Calculated properties

Within GFN1-xTB (tight binding), ordered WS₀.₂₅Se₁.₇₅ [#156] (+2.4% biaxial strain in the (0001) plane) is found to have a harmonic average of the effective mass of holes over crystal directions of 0.718 mₑ, a strain-induced change in total energy of 13.23 meV per atom and an average of the two in-plane principal stresses (tension taken as positive) of 4.554 GPa.

Ti2HfC3 [I4/mmm] was studied in DFT (PBEsol), where its mean atomic volume equals 10.8 Å^3/atom.

BiScAlN3 [P3m1] was studied in DFT (r2SCAN), where its mean atomic volume equals 12.0 Å^3/atom.

Within r²SCAN+D3(BJ), In3PAs2 [P3m1] (remark: doubtful: the gap is so narrow that the bands may be crossed or inverted) is found to have a calculated E_gap of 0.12 eV. Measurements on In3PAs2 (alloy, F-43m) find a band gap of 0.7 eV (0 K, transmission edge and photoluminescence).

the titanium vanadium carbide TiVC₂ [#166] was studied in PET-MAD-S 1.6 (machine-learned potential), where its heat of formation equals -0.83 eV atom⁻¹.

Within PBE+D3(BJ), VOF₃ [#30] (-1.5% biaxial strain in the (100) plane) is found to have an a of 4.891 angstrom, a unit-cell parameter b of 4.851 angstrom, a unit-cell edge length c of 11.32 angstrom, a ρ of 3.065 g/cm3, an average nearest-neighbor distance of 1.777 angstrom and a minimum distance from F to its nearest neighbors of 1.720 angstrom. In the lab, unstrained VOF3 (phase not stated) shows a density of 2.459 g/cm³ (293 K, pycnometry).

Within PBE+D3(BJ), ordered In₀.₅Ga₀.₅Se [#160] (on the lattice of InGaS2) is found to have an average nearest-neighbor distance of 2.515 angstrom and a mean bond length between the Se site and its 3 nearest neighbours of 2.519 angstrom.

WMoGeSi₃ [#38] was studied in DFT (r2SCAN), where its mean atomic volume equals 13.8 Å^3/atom.

An ultrathin sheet of ordered Hf₀.₅Zr₀.₅Se₂ (+3% biaxial strain in its plane) was studied in DFT (PBE), where its harmonic average of the effective mass of holes over crystal directions equals 0.185 mₑ.

CaC2-type BaO₂ (-1.5% uniaxial strain along [110]) was studied in DFT (PBE), where its me* equals 0.59 mₑ.

Within MS2, an ultrathin sheet of hafnium vanadium sulfide HfVS₄ is found to have a density of states N(E) averaged over approximately EF ± 0.2 eV of 0.244 states/eV per atom, a degree of spin polarisation around EF of 84.26 % and a max. atomic spin moment ms of 1.122 Bohr magnetons.

R8 Sn [R-3] was studied in DFT (PBEsol), where its Debye temperature (elastic) equals 181.7 K. As measured, Sn (tetragonal, I41/amd) has a Debye temperature of 195 K (approximate).

the potassium zinc selenide K₆ZnSe₄ [#186] (+1.5% biaxial strain in the (0001) plane, other dimensions held) was studied in revPBE, where its calculated E_gap equals 1.93 eV.

the Co-V compound CoV₂ [#225] was studied in DFT (r2SCAN), where its frequency of the lowest Γ-point optical mode (negative values denote imaginary frequencies) equals 215.9 cm-1.

An ultrathin sheet of WSSe was studied in hybrid DFT (HSE06) (remark: doubtful), where its electron affinity equals 3.49 eV.

Within DFT (PBE), the iron nickel silicide Fe₂NiSi [#216] (at 20 GPa) is found to have a magnetic moment of 1.09 μB per atom. In the lab, Fe2NiSi (inverse Heusler, Hg2CuTi type, F-43m) at ambient pressure shows a saturation moment per atom of 1.025 μB (SQUID magnetometry).